Relaxed structures from a DFT study of interstitial Pd in BeO (P63mc)

They can include metastable forms and reference structures, such as a clean host or a free molecule. Learned potentials proposed many of the starting structures, and made any amorphous part.

A periodic cell (Be52O52Pd, charge -4), relaxed in r2SCAN with forces of up to 0.37 eV/Å left:
105
Lattice="6.7271 6.991 0 -2.6908 9.3213 0 4.0363 2.3303 8.741" pbc="T T T"
Be -0.062 1.541 0.045
Be 1.352 3.881 0.042
Be 2.759 6.083 0.046
Be 0.012 6.172 0.035
Be 5.391 6.18 0.035
Be -1.305 8.56 0.028
Be 1.372 13.118 0.004
Be 4.092 13.228 0.037
Be 4.005 8.515 0.088
Be 5.493 10.877 0.058
Be 2.955 10.95 0.116
Be 1.418 8.246 0.192
Be -0.18 10.947 0.152
Be 1.315 10.047 1.446
O 4.049 3.847 1.688
O 1.348 3.861 1.688
O 2.751 6.142 1.704
O 0.018 6.182 1.703
O 5.402 6.19 1.699
O -1.324 8.549 1.684
O 4.038 8.505 1.732
O 6.69 8.531 1.698
O 2.783 10.881 1.715
O 5.42 10.871 1.735
O 4.077 13.209 1.713
O 1.377 8.384 1.784
O -0.101 10.918 1.776
Be 1.403 5.388 2.185
Be 0.007 7.764 2.238
Be 4.035 10.061 2.24
Be 6.749 10.078 2.237
Be 2.688 12.39 2.214
Be 5.402 12.421 2.249
Be 4.067 14.758 2.233
Be 2.701 3.092 2.267
Be 4.076 5.383 2.25
Be 2.714 7.703 2.292
Be 5.382 7.741 2.255
Be -1.361 10.108 2.259
O 1.455 5.362 3.752
O 0.013 7.788 3.819
O 8.055 7.807 3.845
O 4.012 10.05 3.842
O 6.74 10.083 3.849
O 2.644 12.36 3.79
O 4.069 14.774 3.849
O 2.702 3.097 3.889
O 4.097 5.398 3.885
O 2.713 7.728 3.905
O 5.386 7.75 3.885
O 5.412 12.433 3.902
O 1.329 10.072 4.008
Be 6.926 13.249 4.235
Be 5.355 10.811 4.324
Be 1.367 3.86 4.423
Be 4.041 8.514 4.441
Be 1.355 8.569 4.449
Be 0.03 10.849 4.425
Be 2.636 10.831 4.392
Be 3.93 13.203 4.391
Be 5.42 15.59 4.413
Be 4.045 3.858 4.459
Be 2.737 6.183 4.489
Be 5.428 6.191 4.467
Be 6.736 8.546 4.473
O 7.296 13.248 5.692
O 3.449 13.238 5.811
O 5.283 10.803 5.861
O 5.567 15.826 5.915
O 8.068 10.815 6.036
Be 5.914 12.476 6.01
O 3.865 3.884 6.097
O 5.445 6.237 6.08
O 2.912 6.272 6.05
O 1.413 8.548 6.095
O 6.719 8.531 6.055
O 4.064 8.555 6.065
O 9.444 8.609 6.104
O 2.661 10.846 6.084
O 5.37 13.782 6.548
Be 6.621 14.707 6.518
Be 4.084 5.442 6.587
Be 2.724 7.733 6.579
Be 5.441 7.77 6.581
Be 8.074 7.849 6.564
Be 1.333 10.068 6.577
Be 4.027 10.101 6.559
Be 9.344 10.102 6.622
Be 2.518 12.388 6.58
Be 4.036 14.494 6.591
Be 6.614 10.544 6.794
Be 7.754 12.248 6.785
Pd 5.438 12.318 7.999
O 4.023 10.004 8.246
O 4.087 5.421 8.271
O 6.664 5.481 8.295
O 2.734 7.748 8.273
O 5.39 7.743 8.269
O 8.121 7.695 8.257
O 6.807 9.887 8.339
O 9.378 10.071 8.291
O 2.563 12.422 8.254
O 8.286 12.42 8.346
O 6.842 14.8 8.295
O 8.099 17.092 8.266

A periodic cell (Be52O52Pd), relaxed in DD-RSH-CAM:
105
Lattice="6.7271 6.991 0 -2.6908 9.3213 0 4.0363 2.3303 8.741" pbc="T T T"
Be -0.037 1.565 0.011
Be 2.655 6.186 0.002
Be 5.371 6.2 0.005
Be 4.006 8.507 0.004
Be 1.351 13.196 0
Pd -0.006 6.745 0.742
O 1.378 3.806 1.63
O 5.31 10.801 1.638
O 4.033 3.876 1.652
O 2.674 6.176 1.666
O 5.376 6.203 1.655
O 4.006 8.502 1.665
O 6.681 8.573 1.664
O -1.412 8.686 1.679
O 1.393 8.669 1.692
O 0 10.88 1.655
O 2.703 10.903 1.662
O 4.036 13.196 1.66
Be 2.703 3.078 2.186
Be 4.041 5.422 2.18
Be 2.664 7.745 2.195
Be 5.362 7.755 2.183
Be 3.999 10.049 2.185
Be 6.7 10.117 2.184
Be -1.393 10.185 2.198
Be 1.375 10.175 2.197
Be 2.685 12.442 2.188
Be 4.041 14.76 2.192
Be 1.429 5.271 2.309
Be -0.017 8.158 2.273
Be 5.261 12.276 2.309
O -0.016 5.744 2.359
O 2.691 3.071 3.845
O 4.058 5.412 3.824
O -0.017 7.823 3.815
O 8.06 7.78 3.843
O 1.334 10.104 3.842
O 6.714 10.101 3.836
O 2.653 12.421 3.838
O 4.039 14.741 3.835
O 1.481 5.338 3.947
O 2.681 7.738 3.867
O 5.367 7.754 3.857
O 4.003 10.038 3.866
Be 6.711 13.118 3.923
O 5.211 12.34 3.952
Be 5.386 6.169 4.339
Be 4.016 8.509 4.335
Be 6.731 8.554 4.349
Be 1.359 3.838 4.421
Be 4.018 3.861 4.368
Be 2.724 6.158 4.39
Be 1.326 8.548 4.363
Be 5.354 10.839 4.407
Be -0.006 10.866 4.381
Be 2.665 10.875 4.364
Be 3.983 13.183 4.418
Be 5.359 15.531 4.387
O 4.01 3.864 6.021
O 5.386 6.147 5.969
O 2.689 6.154 6.002
O 1.299 8.543 5.983
O 6.755 8.53 5.985
O 9.414 8.528 6.031
O 2.658 10.884 5.989
O 5.397 10.851 6.015
O 5.363 15.524 6.025
O 8.058 10.823 6.052
O 4.009 13.19 6.052
O 6.726 13.197 6.072
O 4.023 8.495 6.174
Be 2.503 7.651 6.441
Be 5.538 7.65 6.429
Be 4.023 5.396 6.544
Be 1.334 10.093 6.55
Be 4.023 10.221 6.521
Be 5.409 12.446 6.538
Be 8.019 12.392 6.537
Be 6.696 14.714 6.545
Be 2.675 3.086 6.575
Be 8.09 7.75 6.562
Be 6.716 10.076 6.564
Be 2.663 12.438 6.566
Be 4.042 14.717 6.559
Be 4.021 8.117 7.753
O 2.567 7.607 8.04
O 5.476 7.598 8.031
O 4.016 10.449 8.052
O 4.016 5.426 8.197
O 6.745 5.407 8.2
O 8.068 7.761 8.211
O 6.693 10.069 8.211
O 9.4 10.08 8.222
O 8.041 12.366 8.213
O 2.637 12.497 8.21
O 5.406 12.484 8.213
O 6.729 14.776 8.214
O 8.077 17.09 8.2
Be 5.404 6.134 8.73
Be 2.651 10.967 8.717
Be 5.394 10.958 8.713
Be 9.361 13.125 8.729
Be 4.04 13.206 8.736
Be 6.733 13.222 8.73
Be 8.083 15.53 8.738

A periodic cell (Be52O52Pd, charge +3, net moment 1 μB), relaxed in r2SCAN with forces of up to 0.17 eV/Å left:
105
Lattice="6.7271 6.991 0 -2.6908 9.3213 0 4.0363 2.3303 8.741" pbc="T T T"
Be -0.008 1.559 0.007
Be 1.323 3.898 0.008
Be 0.012 6.212 0.007
Be 2.69 6.217 0.014
Be 5.387 6.228 0.016
Be -1.337 8.549 0.013
Be 1.362 8.519 0.008
Be 4.038 8.54 0.014
Be 5.394 10.873 0.015
Be 4.08 13.23 0.041
Be -0.081 10.833 0.23
Be 2.8 10.858 0.232
Be 1.378 13.307 0.233
O 1.347 3.883 1.664
O 0.004 6.216 1.706
O 2.694 6.218 1.655
O 5.381 6.222 1.679
O -1.341 8.546 1.715
O 1.351 8.54 1.682
O 4.04 8.541 1.652
O 6.73 8.547 1.651
O 5.385 10.867 1.678
O 4.022 3.922 1.795
O -0.023 10.867 1.791
O 2.719 10.85 1.791
O 4.064 13.223 1.758
Be 0.024 7.778 2.117
Be 5.391 12.397 2.134
Be 4.015 14.781 2.142
Be 1.382 5.42 2.16
Be 4.02 5.467 2.231
Be 2.714 7.759 2.175
Be 5.383 7.792 2.17
Be -1.373 10.125 2.22
Be 1.347 10.097 2.237
Be 4.047 10.062 2.229
Be 6.744 10.088 2.176
Be 2.666 12.418 2.212
Be 2.674 3.12 2.263
O 1.365 5.411 3.824
O 2.719 7.754 3.832
O 5.375 7.803 3.83
O 6.751 10.066 3.831
O 2.64 12.409 3.839
O 2.676 3.105 3.896
O 3.997 5.449 3.86
O 0.03 7.776 3.931
O 8.064 7.785 3.856
O 1.35 10.117 3.867
O 4.021 10.066 3.861
O 5.382 12.379 3.918
O 4 14.782 3.921
Be 3.945 13.153 4.148
Be 6.789 13.15 4.145
Be 5.377 15.604 4.162
Be 5.213 6.322 4.306
Be 1.517 8.634 4.312
Be 5.39 10.674 4.305
Be 1.35 3.86 4.4
Be 4 3.885 4.401
Be 2.676 6.212 4.399
Be 4.035 8.538 4.406
Be 6.729 8.539 4.399
Be 0.005 10.89 4.411
Be 2.685 10.876 4.405
Be 5.341 12.287 5.653
Be 3.891 14.792 5.656
Be 6.851 14.822 5.659
O 3.954 13.159 5.83
O 6.736 13.182 5.91
O 5.372 15.545 5.915
O 4.028 3.886 6.048
O 2.661 6.212 6.046
O 5.32 6.245 5.963
O 6.733 8.533 6.046
O 1.4 8.568 5.975
O 5.381 10.808 5.965
O 8.058 10.881 6.043
O 4.035 8.537 6.053
O 9.409 8.532 6.057
O 2.688 10.877 6.057
Be 2.684 3.107 6.581
Be 4.015 5.431 6.576
Be 2.704 7.756 6.59
Be 5.381 7.779 6.582
Be 8.071 7.813 6.61
Be 1.342 10.107 6.59
Be 4.023 10.086 6.58
Be 6.736 10.092 6.581
Be 2.644 12.408 6.587
Be 8.106 12.396 6.613
Pd 5.388 13.976 7.208
O 4.046 5.443 8.213
O 2.699 7.774 8.24
O 5.387 7.761 8.22
O 8.078 7.756 8.238
O 4.048 10.105 8.234
O 6.725 10.101 8.214
O 9.417 10.099 8.222
O 2.713 12.437 8.238
O 8.066 12.442 8.24
O 8.087 17.094 8.242
O 6.788 5.415 8.471
O 5.394 12.489 8.483
O 6.755 14.777 8.562

A periodic cell (Be52O52Pd, charge +1, net moment 1 μB), relaxed in r2SCAN with forces of up to 0.33 eV/Å left:
105
Lattice="6.7271 6.991 0 -2.6908 9.3213 0 4.0363 2.3303 8.741" pbc="T T T"
Be 0.024 6.239 0.025
Be 4.04 8.508 0.021
Be 1.336 8.557 0
Be 5.37 10.874 0.02
Be 2.706 10.813 0.127
Be 4.094 13.218 0.118
Be 1.301 13.225 0.152
O 1.324 3.886 1.64
O 2.688 6.222 1.639
O 5.371 6.213 1.633
O 4.043 8.536 1.649
O -1.347 8.559 1.646
O 6.71 8.553 1.627
O 0.004 10.897 1.625
O 5.363 10.877 1.649
O 3.992 3.911 1.737
O 0.003 6.221 1.662
O 1.333 8.549 1.652
O 2.69 10.809 1.747
O 4.087 13.237 1.731
Be 1.351 5.433 2.149
Be 2.695 7.773 2.147
Be -1.349 10.13 2.139
Be 2.661 3.11 2.204
Be 4.031 5.457 2.195
Be -0.007 7.776 2.167
Be 5.383 7.762 2.175
Be 1.325 10.106 2.187
Be 4.038 10.078 2.22
Be 6.71 10.102 2.173
Be 2.697 12.423 2.182
Be 5.379 12.422 2.192
Be 4.024 14.773 2.179
O 2.671 3.11 3.842
O 1.351 5.426 3.791
O 4.017 5.449 3.841
O 2.701 7.766 3.792
O 5.382 7.774 3.83
O 8.065 7.823 3.755
O 1.325 10.131 3.82
O 6.708 10.117 3.824
O 2.675 12.435 3.844
O 5.35 12.414 3.822
O 3.98 14.757 3.78
O 0 7.766 3.863
O 4.033 10.094 3.86
Be 1.384 8.621 4.236
Be 6.681 13.133 4.236
Be 2.697 6.207 4.256
Be 6.716 8.57 4.348
Be -0.025 10.882 4.348
Be 4.009 13.225 4.34
Be 5.287 15.596 4.255
Be 1.333 3.866 4.356
Be 4.019 3.882 4.358
Be 5.357 6.23 4.359
Be 4.051 8.554 4.359
Be 2.686 10.896 4.366
Be 5.366 10.875 4.378
O 4.927 15.795 5.747
Be 1.165 7.098 5.858
O 1.575 8.587 5.897
O 6.799 12.997 5.899
O 4.001 3.898 6.016
O 5.226 6.237 6.017
O 2.548 6.285 6.015
O 9.406 8.513 6.004
O 4.094 8.59 6.019
O 6.666 8.64 6.012
O 8.085 10.803 6.019
O 2.683 10.909 6.022
O 5.356 10.912 6.029
O 4.017 13.248 6.001
Be 6.583 5.489 6.497
Be 7.976 7.855 6.497
Be 2.678 12.451 6.549
Be 2.697 3.06 6.554
Be 3.986 5.424 6.569
Be 5.386 7.795 6.552
Be 2.867 7.893 6.641
Be 1.354 10.115 6.55
Be 4.037 10.147 6.556
Be 6.683 10.12 6.563
Be 8.049 12.217 6.64
Be 5.35 12.447 6.551
Pd 6.278 15.003 6.879
O 4 5.444 8.193
O 6.701 5.464 8.206
O 2.72 7.785 8.223
O 5.374 7.778 8.203
O 8.052 7.765 8.208
O 4.033 10.112 8.206
O 6.715 10.106 8.212
O 9.416 10.079 8.197
O 2.684 12.441 8.195
O 5.392 12.449 8.205
O 8.068 12.394 8.223
O 8.075 17.068 8.204
Be 4.024 3.884 8.732
Be 5.355 6.226 8.739
Be 9.411 8.53 8.731
Be 6.713 8.551 8.738
Be 2.69 10.889 8.735
Be 4.031 13.227 8.726
O 6.824 14.698 8.714

A periodic cell (Be52O52Pd, charge +1, net moment 1 μB), relaxed in r2SCAN with forces of up to 0.32 eV/Å left:
105
Lattice="6.7271 6.991 0 -2.6908 9.3213 0 4.0363 2.3303 8.741" pbc="T T T"
Be 5.389 6.178 0.025
Be 4.045 8.559 0.01
Be 2.657 10.89 0.021
Be 1.362 13.213 0.002
Be -0.01 1.491 0.122
Be 1.386 3.911 0.147
Be 5.32 10.898 0.128
O 0.008 6.216 1.64
O -1.321 8.543 1.63
O 1.352 8.556 1.634
O 4.051 8.569 1.633
O -0.003 10.873 1.643
O 2.679 10.876 1.649
O 4.05 13.206 1.626
O 1.389 3.909 1.731
O 4.051 3.883 1.655
O 2.709 6.234 1.651
O 5.383 6.203 1.658
O 6.742 8.474 1.739
O 5.324 10.916 1.75
Be 2.704 7.803 2.148
Be 4.067 14.75 2.148
Be 2.712 3.091 2.178
Be 4.043 5.434 2.17
Be 1.35 5.466 2.174
Be 0.015 7.77 2.168
Be 5.377 7.769 2.189
Be -1.328 10.075 2.21
Be 1.342 10.103 2.18
Be 4.019 10.111 2.219
Be 6.71 10.089 2.158
Be 2.721 12.425 2.154
Be 5.382 12.453 2.209
O 2.69 3.089 3.809
O 1.338 5.451 3.805
O 0.031 7.773 3.822
O 2.706 7.812 3.793
O 5.379 7.814 3.786
O 1.355 10.107 3.836
O 6.732 10.111 3.833
O 2.732 12.413 3.798
O 5.394 12.448 3.848
O 4.086 14.741 3.762
O 4.029 5.429 3.866
O 8.09 7.756 3.853
O 4.04 10.104 3.856
Be 4.09 3.803 4.234
Be 1.329 3.88 4.24
Be 2.655 6.303 4.232
Be 5.473 6.263 4.261
Be 6.747 8.559 4.349
Be 4.052 13.221 4.345
Be 1.359 8.562 4.36
Be 4.059 8.559 4.354
Be 0.009 10.851 4.365
Be 2.708 10.866 4.371
Be 5.387 10.893 4.359
Be 6.718 13.227 4.362
Be 5.413 15.528 4.357
Be 2.874 4.767 5.833
O 5.83 6.478 5.753
O 3.963 3.668 5.896
O 2.478 6.264 5.894
O 4.08 8.541 6.007
O 1.392 8.551 6.018
O 6.823 8.668 6.015
O 2.722 10.867 6.022
O 5.412 10.899 6.018
O 8.208 10.967 6.011
O 4.012 13.231 6.002
O 6.659 13.232 6.023
O 5.494 15.539 6.017
O 6.743 17.794 6.022
Be 5.499 7.868 6.499
Be 4.062 10.1 6.55
Be 4.159 14.797 6.5
Be 2.721 7.788 6.551
Be 8.095 7.751 6.55
Be 9.442 9.888 6.64
Be 1.388 10.073 6.558
Be 6.742 10.148 6.566
Be 2.702 12.415 6.55
Be 5.338 12.447 6.553
Be 7.906 12.557 6.638
Be 6.77 14.787 6.563
Pd 4.47 5.699 6.884
O 6.737 5.453 8.216
O 2.709 7.748 8.2
O 5.417 7.779 8.214
O 8.084 7.766 8.204
O 4.054 10.097 8.192
O 6.751 10.126 8.194
O 9.424 10.063 8.224
O 2.674 12.436 8.2
O 5.365 12.439 8.199
O 8.047 12.454 8.221
O 6.741 14.764 8.21
O 8.089 17.084 8.204
O 3.932 5.38 8.721
Be 4.053 8.545 8.733
Be 6.755 8.562 8.74
Be 2.709 10.87 8.732
Be 5.384 10.887 8.734
Be 4.024 13.211 8.737
Be 8.092 15.534 8.735

A periodic cell (Be52O52Pd, charge -1, net moment 1 μB), relaxed in r2SCAN:
105
Lattice="6.7271 6.991 0 -2.6908 9.3213 0 4.0363 2.3303 8.741" pbc="T T T"
O -0.119 3.043 0.064
Be 3.94 8.5 0.09
Be 0.153 1.458 0.207
Be 5.369 11.059 0.209
O 4.057 3.885 1.615
O 0.01 6.226 1.638
O 2.704 6.239 1.619
O 5.391 6.224 1.624
O -1.307 8.533 1.647
O 1.354 8.561 1.633
O 0.014 10.868 1.641
O 2.69 10.874 1.625
O 4.048 13.236 1.621
O 1.391 3.909 1.661
O 4.047 8.566 1.662
O 6.775 8.444 1.777
O 5.312 10.964 1.782
Be 6.737 10.103 2.139
Be 2.716 12.438 2.145
Be 2.7 3.112 2.155
Be 1.359 5.442 2.156
Be 4.046 5.44 2.15
Be 0.028 7.767 2.19
Be 2.691 7.788 2.174
Be 5.388 7.755 2.214
Be -1.294 10.059 2.25
Be 1.354 10.111 2.189
Be 4.015 10.127 2.237
Be 5.381 12.495 2.24
Be 4.059 14.768 2.162
O 2.757 12.421 3.745
O 2.67 3.091 3.762
O 1.331 5.432 3.762
O 4.052 5.444 3.756
O 0.037 7.778 3.834
O 2.71 7.83 3.76
O 5.378 7.8 3.804
O 1.36 10.123 3.832
O 6.723 10.101 3.803
O 4.085 14.751 3.773
O 8.098 7.75 3.867
O 4.039 10.113 3.85
O 5.404 12.461 3.854
Be 4.064 3.84 4.271
Be 1.343 3.887 4.288
Be 5.446 6.244 4.325
Be 2.67 6.261 4.282
Be 1.375 8.566 4.389
Be 4.046 8.555 4.359
Be 6.735 8.556 4.373
Be 0.013 10.884 4.379
Be 2.706 10.9 4.39
Be 5.396 10.889 4.357
Be 4.047 13.22 4.351
Be 6.752 13.221 4.375
Be 5.408 15.525 4.397
O 4.09 3.412 5.747
O 5.815 6.449 5.823
O 2.31 6.505 5.756
O 8.051 10.886 5.938
O 9.38 8.522 6.028
O 1.347 8.647 6.033
O 4.067 8.554 5.997
O 6.768 8.631 6.019
O 2.766 10.823 6.034
O 5.396 10.885 6.012
O 4.05 13.2 5.994
O 6.674 13.201 6.026
O 5.479 15.518 6.034
Be 2.723 3.123 6.382
Be 8.096 12.468 6.389
Pd 4.112 5.48 6.464
Be 2.705 7.786 6.519
Be 5.418 7.775 6.523
Be 8.071 7.76 6.529
Be 1.358 10.147 6.539
Be 4.071 10.08 6.537
Be 6.745 10.131 6.521
Be 2.7 12.427 6.517
Be 5.373 12.434 6.531
Be 4.073 14.766 6.53
Be 6.782 14.771 6.54
Be 9.558 11.736 7.821
O 6.744 5.434 8.208
O 2.694 7.809 8.226
O 5.393 7.765 8.206
O 8.084 7.779 8.199
O 4.061 10.097 8.202
O 6.726 10.107 8.204
O 9.422 10.168 8.247
O 2.724 12.41 8.229
O 5.401 12.43 8.199
O 8.132 12.41 8.247
O 6.76 14.757 8.206
O 8.079 17.131 8.208
Be 5.36 6.193 8.715
Be 6.726 8.533 8.723
Be 9.422 8.544 8.732
Be 4.062 8.558 8.729
Be 2.725 10.864 8.739
Be 5.377 10.884 8.732
Be 4.061 13.209 8.732
Be 6.724 13.218 8.73
Be 5.392 15.537 8.72
Be 8.079 15.577 8.727

A periodic cell (Be52O52Pd, charge -1, net moment 1 μB), relaxed in r2SCAN:
105
Lattice="6.7271 6.991 0 -2.6908 9.3213 0 4.0363 2.3303 8.741" pbc="T T T"
Be 1.338 7.159 1.263
O 4.027 3.899 1.64
O 5.346 6.233 1.647
O 6.744 8.561 1.645
O 2.692 10.892 1.649
O 5.392 10.898 1.643
O 4.05 13.235 1.645
O 1.341 3.888 1.651
O 0.048 6.261 1.693
O 2.632 6.255 1.691
O -1.383 8.57 1.671
O 4.066 8.562 1.671
O 0.004 10.884 1.651
Be 2.705 3.097 2.172
Be 4.036 5.436 2.176
Be 5.407 7.783 2.169
O 1.341 8.426 2.24
Be -1.338 10.124 2.18
Be 1.346 10.078 2.172
Be 4.038 10.126 2.165
Be 6.722 10.098 2.171
Be 2.689 12.443 2.158
Be 5.365 12.441 2.172
Be 4.003 14.785 2.174
Be 1.343 5.333 2.275
Be -0.163 7.862 2.397
Be 2.842 7.853 2.389
O 2.695 3.122 3.814
O 4.029 5.438 3.818
O 1.349 5.452 3.846
O 5.404 7.773 3.808
O 8.084 7.777 3.831
O 4.034 10.11 3.809
O 6.734 10.111 3.806
O 5.379 12.444 3.806
O 2.686 12.458 3.793
O 4.011 14.782 3.821
O 1.337 10.156 3.868
O 2.783 7.748 3.96
O -0.103 7.763 3.968
Be 6.739 8.548 4.336
Be 1.344 8.572 4.35
Be 2.677 10.912 4.343
Be 5.378 10.89 4.338
Be 4.018 13.228 4.337
Be 1.361 3.888 4.356
Be 4.037 3.89 4.36
Be 2.715 6.208 4.417
Be 5.371 6.223 4.357
Be 4.09 8.563 4.396
Be 0.002 10.897 4.383
Be 6.712 13.207 4.399
Be 5.326 15.56 4.435
O 6.723 8.52 5.942
O 2.661 10.936 5.945
O 5.386 10.901 5.941
O 8.112 10.916 5.943
O 4.009 13.242 5.948
O 4.033 3.905 5.999
O 2.703 6.218 6.032
O 5.371 6.216 5.989
O 4.064 8.541 5.981
O 1.356 8.577 6.02
O 9.397 8.569 6.024
O 6.767 13.225 5.989
O 5.363 15.55 6.051
Be 2.695 7.787 6.547
Be 5.387 7.77 6.499
Be 3.991 10.118 6.483
Be 6.775 10.1 6.465
Be 8.078 12.435 6.543
Be 2.693 12.453 6.521
Be 5.381 12.503 6.505
Be 2.688 3.131 6.566
Be 4.039 5.445 6.553
Be 8.064 7.786 6.565
Be 1.347 10.135 6.561
Be 4.021 14.769 6.57
Be 6.741 14.779 6.569
O 7.165 9.901 7.937
O 3.59 9.915 7.954
O 5.381 12.92 8.002
O 5.366 7.75 8.136
O 4.038 5.451 8.201
O 6.666 5.512 8.209
O 2.668 7.715 8.203
O 8.071 7.72 8.211
O 9.506 10.138 8.214
O 8.086 12.435 8.182
O 2.697 12.465 8.169
O 6.783 14.833 8.211
O 7.983 17.141 8.212
Be 4.008 8.581 8.573
Be 6.732 8.579 8.581
Pd 5.386 10.965 8.645
Be 4.071 3.902 8.721
Be 5.362 6.244 8.715
Be 9.38 8.576 8.717
Be 2.672 10.899 8.7
Be 8.077 10.88 8.702
Be 4.042 13.237 8.71
Be 6.731 13.237 8.707
Be 9.409 13.198 8.718
Be 5.383 15.529 8.713
Be 8.085 15.588 8.715
